ordered In0.75Ga0.25Se0.75S0.25 (R3m) (at 3 GPa) was studied in LDA, where its average volume per atom equals 24.4 Å3/atom.
Within r2SCAN, SrCa2Se3 (Immm) is found to have a lattice parameter a of 4.272 angstrom, a unit-cell edge length b of 6.070 angstrom, a c-axis lattice parameter of 12.83 angstrom, a density of 4.039 g/cm³, a mean nearest-neighbour distance of 2.982 angstrom and a mean bond length at the Se site for 6-fold coordination of 3.028 angstrom.
Within HLE17, GeZr3C3Sn (Pmm2) is found to have a density of states within about 0.2 eV of the Fermi energy of 0.457 states/eV per atom.
RbCdYF6 (P312) (with the lattice vectors of RbCdBiF6) was studied in r2SCAN, where its softest optical mode frequency at q = 0 (negative if unstable) equals 64.81 1/cm, its mean clamped-ion dielectric constant equals 1.951, its direction-averaged n(0) equals 1.397 and its birefringence n_∥ − n_⊥ relative to the optic axis equals -0.065.
ordered Hg0.75Zn0.25Te (Amm2) (at 4 GPa) was studied in LDA (remark: without LO-TO splitting), where its highest-frequency Γ mode without LO–TO splitting equals 196 1/cm.
Within r2SCAN, Ru3Rh (Pmm2) is found to have a resistivity ρ at 300 K of 9.4 micro-ohm cm.
Within r2SCAN, rhombohedral Al4C3 (R-3m) (-1.5% uniaxial strain along [1-100]) (remark: without LO-TO splitting) is found to have a highest-frequency Γ mode without LO–TO splitting of 885 1/cm. In the lab, unstrained Al4C3 (R-3m) shows a highest zone-centre phonon of 864.4 cm⁻¹ (powder, Raman).
Within r2SCAN, ordered Ga2CS0.5Se0.5 (I-4) (remark: doubtful: two programs disagree under PBEsol) is found to have a mean nearest-neighbour distance of 2.106 angstrom, a lattice parameter a of 5.154 angstrom, a c-axis lattice parameter of 9.889 angstrom and an avg. NN distance at the Ga site (2 neighbors) of 1.986 angstrom.
WNi2Al (P4/mmm) was studied in MACE-MPA-0 (machine-learned potential), where its Hill shear modulus equals 96.14 GPa, its VRH-averaged elastic modulus E equals 253.4 GPa, its C11 equals 324.5 GPa, its C12 equals 174.7 GPa, its C13 equals 193.9 GPa and its C33 equals 311.4 GPa.
Within r2SCAN, HfPtCu2 (P4/mmm) is found to have a softest optical mode frequency at q = 0 (negative if unstable) of 83.34 1/cm.
Within PBEsol+D3, RbHgF (P4/nmm) (remark: doubtful: it relaxed to a cell whose proportions differ from the given one's by over 8%) is found to have an elastic Debye temperature θ_D of 181.3 K.
Within r2SCAN+D3(BJ)-ATM, Ra2ZnF6 (P-3m1) is found to have a softest optical mode frequency at q = 0 (negative if unstable) of 82.99 1/cm, a mean clamped-ion dielectric constant of 2.618, a direction-averaged n(0) of 1.618 and a birefringence n_∥ − n_⊥ relative to the optic axis of -0.010.